According to PBEsol, Ti3CN (space group R-3) has a density of 4.984 g/cm³, a mean distance to the nearest neighbour of 2.077 Å, a lattice constant a of 5.199 Å, a lattice constant c of 14.48 Å and a mean distance from the Ti site to its 4 nearest neighbours of 2.102 Å. At the r²SCAN+rVV10 level, Ca2SiO4 (space group P63mc) (remark: doubtful: it includes the strain energy of another functional's geometry) shows an energy relative to the Pnma structure of 239.3 meV/atom. According to PET-OMAD-S (machine-learned potential), Sn2ZnSe3 (space group P-3m1) has an elastic constant C44 of 27.21 GPa, a Poisson's ratio (Hill average) of 0.344, a longitudinal speed of sound in a polycrystal of 3.631 km/s, a transverse speed of sound in a polycrystal of 1.772 km/s and an elastic Debye temperature of 207.3 K. According to r2SCAN, CsCl-type CsI (space group Pm-3m) (at a pressure of 2 GPa) has a volume of 43.6 Å³ per atom. Experimentally, CsI (Pm-3m) at ambient pressure has a volume of 47.62 Å³/atom (diffraction). According to SevenNet-0 (machine-learned potential), InGeSbTe4 (space group I-4m2) has an energy of formation of -0.12 eV per atom. According to PBE, TiNb2N3 (space group C2/c) has an energy of formation of -1.22 eV per atom. At the r2SCAN level, ordered Hf0.25Zr0.25Ti0.5N (space group Cmmm) (+3% (001) biaxial strain) shows a longest distance from Zr to its first shell of neighbours of 2.300 Å and a strain normal to the (001) plane of -1.784 %. According to r2SCAN, LaLuTa2O8 (space group P2) has a hole mass (harmonic mean over directions) of 2.670 m_e.